First-principles data

InYO$_{3}$ (space group #155) was studied in SevenNet-l3i5+D3(BJ) (machine-learned potential), where its elastic constant C44 equals 56.66 GPa, its Poisson's ratio (Hill average) equals 0.331, its longitudinal speed of sound in a polycrystal equals 6.052 km/s, its transverse speed of sound in a polycrystal equals 3.042 km/s and its elastic Debye temperature equals 422.6 K. NbCuO$_{3}$ (space group #167) was studied in LDA+SOC, where its theoretical band gap equals 0.33 eV. As measured, NbCuO3 (phase not stated) has a band gap of 2.0 eV (approximate). Ti$_{2}$Zr$_{3}$HfN$_{6}$ (space group #164) (+3% axial strain along [11$\bar{2}$0] at fixed cross-section) was studied in DFT (PBE), where its theoretical band gap equals 0.00 eV. Within PET-MAD-S 1.6 (machine-learned potential), Sc$_{4}$AsN$_{3}$ (space group #8) is found to have a lowest optical phonon at the zone centre (negative if imaginary) of 100.3 cm⁻¹. Within HSE06 hybrid DFT, CdPb$_{3}$Te$_{4}$ (space group #123) (remark: doubtful: the gap is so narrow that the bands may be crossed or inverted) is found to have a theoretical band gap of 0.10 eV. Sn$_{2}$Cu$_{3}$Ag$_{3}$ (space group #25) was studied in DFT-LDA (remark: doubtful: it includes the strain energy of another functional's geometry), where its formation energy equals 0.07 eV per atom. GaInNAs (space group #8) was studied in MACE-MPA-0+D3(BJ) (machine-learned potential), where its shear modulus (Hill average) equals 18.97 GPa, its Young's modulus (Hill average) equals 51.59 GPa, its Poisson's ratio (Hill average) equals 0.359, its longitudinal speed of sound in a polycrystal equals 3.902 km/s, its transverse speed of sound in a polycrystal equals 1.827 km/s and its elastic Debye temperature equals 225.7 K. ordered GeZr$_{0.5}$Ti$_{0.5}$O$_{3}$ (space group #99) was studied in r2SCAN0, where its theoretical smallest direct gap equals 4.979 eV. Within PW91, a sheet of GeSSe (+2% equibiaxial in-plane strain) is found to have an energy relative to the unstrained cell of 8.015 meV/atom and a mean in-plane stress, positive in tension of 1.798 N/m. Within r2SCAN meta-GGA, HfZr2TiO8 (space group C222) (+3% biaxial strain in the (001) plane) (remark: doubtful) is found to have a hole mass (harmonic mean over directions) of 3.071 m_e. Within DFT (PBEsol), ordered Ge$_{0.5}$Si$_{0.5}$O$_{2}$ (space group #44) (under an applied pressure of 5 GPa) is found to have a volume of 16.3 Å³ per atom. w-BN (+1.5% (0001) biaxial strain) was studied in DFT (PBEsol), where its theoretical smallest direct gap equals 8.032 eV. When BN (hexagonal (layered), P63/mmc) is measured, the smallest direct gap is 6.42 eV (film, 300 K, photocurrent excitation spectroscopy). Within DFT (PBE), HgCd$_{2}$S$_{2}$Se (space group #156) is found to have a lowest optical phonon at the zone centre (negative if imaginary) of 25.87 cm⁻¹. Within DFT (PBE), Ni$_{5}$Fe$_{2}$ (space group #71) is found to have a theoretical band gap of 0.00 eV. Within r2SCAN meta-GGA, VCdCuF$_{6}$ (space group #163) is found to have a largest spin moment on one atom of 2.040 μB. Within DFT (PBEsol), ordered Ta$_{0.5}$Nb$_{0.5}$P (space group #166) is found to have a density of states within about 0.2 eV of the Fermi level of 0.719 states/eV per atom. Within DFT (PBEsol), Mn$_{2}$LaSi$_{2}$ (space group #139) (+3% (001) biaxial strain) is found to have a volume of 17.0 Å³ per atom. As measured, unstrained Mn2LaSi2 (I4/mmm) has a volume of 17.96 Å³/atom (diffraction). Sc$_{2}$Ge$_{2}$Se$_{2}$S$_{3}$ (space group #156) (+0.5% (0001) biaxial strain) was studied in rVV10, where its energy relative to the unstrained cell equals 0.371 meV/atom and its mean in-plane stress, positive in tension equals 0.584 GPa. Within SevenNet-l3i5 (machine-learned potential), PbGe5 (space group P21) (+2% biaxial strain in the (001) plane) is found to have a volume of 24.2 Å³ per atom. Within MACE-MPA-0+D3(BJ) (machine-learned potential), Zr5SiN8 (space group R-3m) (remark: without LO-TO splitting) is found to have a highest zone-center phonon of 671 cm⁻¹. AlBN2 (space group Pmmn) was studied in rev-vdW-DF2, where its lattice constant a equals 2.768 Å, its lattice constant b equals 5.426 Å, its lattice constant c equals 5.052 Å, its density equals 2.880 g/cm³ and its mean distance to the nearest neighbour equals 1.556 Å. Within GFN1-xTB (tight binding), V$_{6}$ZrN$_{7}$ (space group #148) is found to have a volume of 8.4 Å³ per atom. ordered Cd$_{0.75}$Zn$_{0.25}$S$_{0.75}$Se$_{0.25}$ (space group #6) (+0.75% [010] uniaxial strain) was studied in GLLB-SC, where its electron effective mass equals 0.15 electron masses. SnGe$_{4}$Si$_{7}$ (space group #8) (+0.75% [010] uniaxial strain) was studied in DFT (PBE), where its hole mass (harmonic mean over directions) equals 0.142 m_e, its energy relative to the unstrained cell equals 0.508 meV/atom and its uniaxial stress, positive in tension equals 0.965 GPa. AlGaO$_{3}$ (space group #155) (R32 configuration, 12% heteroatomic pairs) was studied in DFT (PBEsol), where its formation energy equals -2.54 eV per atom. ordered TiGa$_{0.5}$Al$_{0.5}$ (space group #47) was studied in DFT (PBE), where its lowest optical phonon at the zone centre (negative if imaginary) equals 143.7 cm⁻¹. Within DFT (PBEsol), W$_{3}$NbS$_{7}$Se (space group #6) (+1% [100] uniaxial strain) is found to have a density of states within about 0.4 eV of the Fermi level of 0.230 states/eV per atom. Within DFT (PBE), MoNbN$_{2}$ (space group #164) (-1% [0001] uniaxial strain) is found to have a mean transverse strain of 0.251 %. PdPtF$_{8}$ (space group #5) (-1% [100] uniaxial strain) was studied in HSE06@PBE (remark: doubtful: the step to a band edge, which was taken from another method's bands, may not hold here), where its theoretical band gap equals 2.27 eV. Sb$_{2}$Te$_{3}$ (space group #166) was studied in SevenNet-0+D3(BJ) (machine-learned potential), where its shear modulus (Hill average) equals 12.19 GPa, its Young's modulus (Hill average) equals 33.44 GPa, its elastic constant C11 equals 62.70 GPa, its elastic constant C12 equals 31.09 GPa, its elastic constant C13 equals 36.34 GPa and its elastic constant C33 equals 56.91 GPa. In experiments on Sb2Te3 (R-3m), the shear modulus is 18 GPa (polycrystal, 300 K, resonant ultrasound) and the Young's modulus is 45 GPa (polycrystal, 300 K, resonant ultrasound). ordered Sn$_{0.125}$Si$_{0.375}$Ge$_{0.5}$ (space group #38) (+1.2% shear deformation between [100] and [001]) was studied in DFT-LDA, where its energy relative to the unstrained cell equals 0.543 meV/atom and its shear stress equals 0.639 GPa. Within SevenNet-l3i5 (machine-learned potential), Al$_{7}$Co$_{4}$Rh (space group #47) is found to have a bulk modulus of 136 GPa.